With PET-OMAD-S+D3(BJ) (machine-learned potential), we obtain for Ba3SrTa2O9 (space group P63/mmc) (-1.6% biaxial strain in the (10-10) plane) an average volume per atom of 15.7 Å3/atom. In experiments on unstrained Ba3SrTa2O9 (P63/mmc), the volume is 16.34 Å³/atom (diffraction). With MACE-MPA-0 (machine-learned potential), we obtain for Ba2PbMoO6 (space group P4/mmm) an average volume per atom of 16.0 Å3/atom. With MACE-MPA-0 (machine-learned potential), we obtain for Ti$_3$NbO$_8$ (space group P$\bar{4}$m2) an average volume per atom of 10.5 Å3/atom. With DFT (PBE), we obtain for In$_2$MoO$_6$ (space group P4$_2$/mnm) an average volume per atom of 12.7 Å3/atom. Calculations on Ga2SeS (space group Pmn21) with DFT (PBE) (remark: doubtful) yield an average volume per atom of 25.8 Å3/atom. With DFT (PBEsol), we obtain for KLiH2Se2 (space group P-4m2) an average volume per atom of 21.7 Å3/atom. Calculations on Ca$_2$MgMoO$_6$ (space group I4/m) with DFT (PBE) yield an average volume per atom of 11.8 Å3/atom. Calculations on PbGeSSe (space group Pmc21) (-0.5% biaxial strain in the (010) plane) with DFT (PBEsol) yield an average volume per atom of 23.4 Å3/atom.